Simulation summary

We ran HSE06 on SrMgCu2As2 in P-3m1 and found that its calculated band gap is 0.54 eV.

When monoclinic CsVBr6 in C2/m is calculated with HSE06, the calculated band gap is 1.38 eV.

When tetragonal CaTiPt2Sn in I-4m2 (on the lattice of CaTiPt2Al) is calculated with LDA, the calculated band gap is 0.00 eV.

When rhombohedral LiScPb2O6 in R3 (+1.6% uniaxial strain along [11-20], other dimensions held) is calculated with DD-RSH-CAM+SOC, the calculated band gap is 2.76 eV.

We ran HSE12 on rhombohedral SnGeSi8 in R3m and found that its calculated band gap is 0.68 eV.

We ran AM05 on Ba5SSe4 in Immm (+2.4% uniaxial strain along [010]) and found that its calculated band gap is 2.03 eV.

We ran LAK on tetragonal BaBe2N2 in I4/mcm and found that its calculated band gap is 1.73 eV.

When orthorhombic Cs2HgClBr3 in Immm (+0.5% biaxial strain in the (100) plane) is calculated with LDA, the calculated band gap is 0.95 eV.

We ran GFN1-xTB (tight binding) on tetragonal B2NP in I-42d (at 1.5 GPa) and found that its calculated band gap is 2.90 eV.

When monoclinic Ba6SSe3Te2 in C2/m is calculated with PBE0+SOC, the calculated band gap is 2.95 eV.

When orthorhombic MgCuO2 in Cmme is calculated with r2SCAN, the calculated band gap is 0.00 eV.

We ran DD-PBE0 on K3H2F in Immm and found that its calculated band gap is 6.94 eV.

When hexagonal perovskite Ba5Ta4O15 (-1.6% uniaxial strain along [1-100]) is calculated with HSE06, the calculated band gap is 4.68 eV. In experiments on unstrained Ba5Ta4O15 (P-3m1), the band gap is 4.5 eV (powder, diffuse reflectance).

When CdN6 in C2 (-2.4% uniaxial strain along [100]) is calculated with vdW-DF-cx, the calculated band gap is 2.25 eV.

We ran HSE06 on FrCsAt2 in P4/mmm (+1.6% biaxial strain in the (001) plane) and found that its calculated band gap is 3.45 eV.

When tetragonal ZnS in P4_2/mnm is calculated with HSE06, the calculated band gap is 3.52 eV. Experimentally, ZnS (zincblende, F-43m) has a band gap of 3.7 eV (300 K).

We ran HSE06 on tetragonal Nb2Ni in I4/mcm (+2.4% biaxial strain in the (100) plane) and found that its calculated band gap is 0.00 eV.

We ran PBEsol on TlGeSbCl6 in P312 and found that its calculated band gap is 2.31 eV.

When rhombohedral PbZnSeTe in R3m is calculated with B3LYP+SOC, the calculated band gap is 1.22 eV.

When hexagonal Sc2TaZn6 in P6/mmm is calculated with optB88-vdW, the calculated band gap is 0.00 eV.

When tetragonal TaCu2 in I4/mmm is calculated with HISS+SOC, the calculated band gap is 0.00 eV.

We ran HSE06 on cubic BaPb3F8 in Pm-3m and found that its calculated band gap is 5.90 eV.

We ran OFR2 on hexagonal Sc2N in P6_3mc (+2.4% biaxial strain in the (11-20) plane) and found that its calculated band gap is 0.00 eV.

We ran r2SCAN on cubic Hg3PbSe4 in P-43m and found that its calculated band gap is 0.46 eV.

We ran sX-LDA on 1T-TaS2 and found that its calculated band gap is 0.00 eV.

We ran HSE06 on ScGaAl2N4 in P-42m and found that its calculated band gap is 4.32 eV.

We ran HISS on RuIr2CuAl4 in P4mm and found that its calculated band gap is 0.00 eV.

When hexagonal Sr3PdAl3Ge2 in P-62m (on the lattice of Ca3PdAl3Ge2) is calculated with HSE06, the calculated band gap is 0.00 eV.

When cubic SrCaSc4O8 in F-43m is calculated with r²SCANh, the calculated band gap is 5.13 eV.

When triclinic Y2Cl2I3Br in P1 is calculated with HSE06+D3(BJ), the calculated band gap is 3.71 eV.

We ran r2SCAN on orthorhombic In3Al2NP4 in Imm2 and found that its calculated band gap is 0.48 eV.

When tetragonal Cd3Sn in P4/mmm (on the lattice of In3Sn) is calculated with HISS, the calculated band gap is 0.00 eV.